Computed values

Calculations on the neutral Sᵢ defect in S₈Sn₂TiW (C2/m) (supercell size: 24 atoms) with r²SCAN+SOC (remark: doubtful: the cell's symmetry or starting geometry may have kept it from a lower structure) yield an average DOS within approximately ±0.4 eV of the Fermi level of 0.376 states/eV per atom.

With HISS, we obtain for the Ta_W defect in MoReS₈W₂ (Imm2) (substituted fraction x = 1/4) (remark: doubtful: the average over energy may be far from the value at the Fermi level itself, and can even change the other way) an average DOS within approximately ±0.4 eV of the Fermi level of 0.166 states/eV per atom.

Calculations on MoPdSe₄ (P2₁/c) with PBEsol yield a volume of 19.0 Å3/atom.

Calculations on a two-dimensional (2D) nanosheet of HfPt₄S₄Se₆ (C2/m) (1-layer-thick film) with r2SCAN yield an electron affinity of 4.59 eV.

Calculations on SSe₄Zn₅ (I-4) with HSE06 yield a calculated widest gap in the density of states around E_F of 2.592 eV and a calculated occupied-unoccupied gap of 2.592 eV. Measurements on ZnS0.2Se0.8 (P63mc) find a band gap of 2.84 eV (nanostructure, UV-vis absorption edge).

With PBEsol, we obtain for a (11-20)-oriented surface of Ga₂SrYZn₂ (P-3m1) (4.4 Å thick film) an electron work function of 3.52 eV.

Calculations on Cs2TaBr4I2 (I4/mmm) with PBEsol yield a formation energy per atom of -1.37 eV per atom.

Calculations on the (11-20) surface of Ti2Ni3Cu (P-3m1) (8.3 Å film) with optB86b-vdW yield an electron work function of 4.35 eV.

Calculations on the Sb_Si defect (site 4 of 7) in C₃Si₇ (Cm) (substituted fraction x = 1/21) with LDA yield an average DOS within approximately ±0.4 eV of the Fermi level of 0.134 states/eV per atom.

Calculations on CrAlF6 (R-3) with r2SCAN yield a m_e* of 3.73 m_0.

Calculations on a (010)-oriented surface of AsGa₅P₂Sb₂ (Imm2) (8.1 Å thick film) with HISS (remark: doubtful: it includes the strain energy of another functional's geometry) yield a surface energy σ of 0.68 J/m2.

With PBEsol, we obtain for Ga (Cmcm) an average DOS within approximately ±0.2 eV of the Fermi level of 0.349 states/eV per atom and a ⟨v_F⟩ of 13.50 10⁵ m/s.

Calculations on a (100)-oriented surface of Br₂CdCl₂Rb₂ (I4/mmm) (10.4 Å thick film) with PBEsol yield an electron affinity of 3.22 eV.

With r2SCAN, we obtain for PdSe₂Sr (Cmcm) a cell parameter a of 7.037 Å, a lattice parameter b of 10.36 Å, a lattice parameter c of 5.768 Å, a volumetric mass density of 5.561 g/cm3, an average nearest-neighbor distance ⟨d_NN⟩ of 2.643 Å and an average distance from Pd to its 4 nearest neighbors of 2.492 Å.

Calculations on As₄Cd₂MgO₄Y₄Zn (I-42m) with SevenNet-0 (machine-learned potential) yield a formation energy per atom of -1.82 eV per atom.

With PET-OMAD-S (machine-learned potential), we obtain for Al₄Cu₂Ti₃ (C2/m) (remark: without LO-TO splitting) a highest-frequency Γ mode without LO–TO splitting of 414 cm^-1.